At the r2SCAN meta-GGA level, monoclinic gallium(III) oxide shows a mean atomic volume of 10.6 A^3/atom. Experiment gives Ga2O3 (C2/m) a volume of 10.44 Å³/atom (273 K, diffraction).

At the r2SCAN meta-GGA level, Sc2LaNi (P4mm) shows a mean atomic volume of 23.5 A^3/atom.

At the optPBE-vdW level, ZnNa2GeS3Te (Cm, monoclinic) shows a mean atomic volume of 24.8 A^3/atom.

At the DFT (PBEsol) level, Li2Ag4CaSr5 (C2/m, monoclinic) shows a mean atomic volume of 29.3 A^3/atom.

According to GFN1-xTB (tight binding), MoSSe (Cm, monoclinic) (remark: doubtful: it relaxed to a cell whose proportions differ from the given one's by over 8%) has a mean atomic volume of 18.8 A^3/atom.

According to PET-MAD-S 1.6 (machine-learned potential), TiGeO4 (Cmmm, orthorhombic) (-0.75% [001] uniaxial strain) has a mean atomic volume of 9.9 A^3/atom.

According to HSE06 hybrid DFT, niobium gallium carbide MAX phase has a mean atomic volume of 14.3 A^3/atom.

At the r2SCAN+rVV10 level, 1T-HfS2 (P-3m1) shows a mean atomic volume of 22.3 A^3/atom.

According to BEEF-vdW, ZrYP2 (C2/m, monoclinic) has a mean atomic volume of 20.4 A^3/atom.

At the vdW-DF-cx level, Ti6CSb (R-3) shows a mean atomic volume of 16.0 A^3/atom.

According to PET-OMAD-S (machine-learned potential), Ga6SbAs5 (Cm, monoclinic) has a mean atomic volume of 23.9 A^3/atom.

According to PET-OMAD-S (machine-learned potential), D022 niobium trialuminide has a mean atomic volume of 15.7 A^3/atom.